Crystal  Space group  System  Theory  Remark  Calculated band gap [eV]  expt.
Y6Pd2LiZn3  I4mm  -  DFT-HSE06  -  0.00  -
orthorhombic HfO6Pb2Sn  No. 44  lattice parameters set to Pb2HfTiO6 values  RS-DDH+SOC  -  2.77  -
infinite-layer SrCuO2  P4/mmm  +0.75% uniaxial strain along [100]  PBEsol+DMFT  -  0.00  unstrained SrCuO2 (phase not stated): optical gap 1.8 eV (charge-transfer gap)
tetragonal AuInSn2  No. 119  lattice parameters set to AuAg2In values  DFT-PBEsol  -  0.00  -
tetragonal AuTiZr  No. 107  -  HISS+SOC  -  0.00  -
Sr2OTe  P4/nmm  -  revPBE0  -  3.58  -
rhombohedral Ga5Zn3  No. 166  -  DFT-HSE06  -  0.00  -
orthorhombic MoS8Ta2V  No. 25  -  r²SCAN+D3(BJ)  -  0.00  -
monoclinic Ba4LuO10Y3  No. 8  -2% isotropic strain within the (010) plane  vdW-DF-cx  -  2.63  -
tetragonal HgNiSn2Y  No. 119  -  DFT-HSE06  -  0.00  -
marcasite-type OsP2  -  -  DFT-HSE06  -  1.42  band gap 1.13 eV (powder, 298 K, diffuse reflectance)
orthorhombic Li2SSe2Si  No. 44  -  TPSS  -  0.71  -
Ga2AlBP4  R3m  -  HSE12s  -  1.66  -
rhombohedral Al2InN5Sc2  No. 166  -  DFT-PBEsol  -  0.81  -
AcSCl  F-43m  -  DFT-r2SCAN  -  4.12  -
ZrS2  Pbca  -  DFT (LDA)  -  0.72  ZrS2 (phase not stated): band gap 1.68 eV (indirect)
monoclinic InS3Sb  No. 12  -  HSE06+D3(BJ)  -  1.64  -
trigonal CGeSiSn  No. 156  at 10 GPa  MS-B86bl  -  0.00  -
orthorhombic Lu2PRu  No. 38  lattice parameters set to La2RuP values  HSEsol  -  0.00  -
CsCuTe  P21/m  -  DFT-PBEsol  -  1.41  -
cubic Ca2O4V  No. 227  -  PBEsol+SOC  -  0.00  -
LaTiNi2Ge2  P-3m1  -  DFT-HSE06  -  0.00  -
cubic AlHfIrRu  No. 216  uniaxially strained by +2% along [111], zero transverse strain  HSEsol  -  0.51  -
rhombohedral Al3GaN4  No. 160  -  DFT-r2SCAN  -  3.55  Al0.75Ga0.25N (alloy, wurtzite, P63mc): band gap 5.25 eV (film, 300 K, deep-UV photoluminescence)
Fe6SnGe  P4/mmm  on the lattice of Fe6GaGe  DFT-HSE06  doubtful: it relaxed to a cell whose proportions differ from the given one's by over 8%  0.00  -
CaGa4  I4/mmm  -  MS-B86bl  -  0.00  -
NbIrCo2  P4/mmm  -  r²SCAN+rVV10  -  0.00  -
orthorhombic AlGa2Y6Zn3  No. 71  under uniaxial strain of +2.4% in the [001] direction  DFT-HSE06  -  0.00  -
monoclinic In2N5Sc2Y  No. 8  +3% isotropic strain within the (001) plane  DFT-HSE06  -  2.30  -
fluorite-type FeSi2  -  +0.5% isotropic strain within the (111) plane  HSEsol  -  0.00  unstrained FeSi2 (β, Cmce): band gap 0.87 eV (pseudo-direct, approximate)
tetragonal Cl6GeK2  No. 87  -  evGW@r²SCAN  -  5.68  -
trigonal Mg6STe5  No. 157  -  DFT-HSE06  -  3.13  -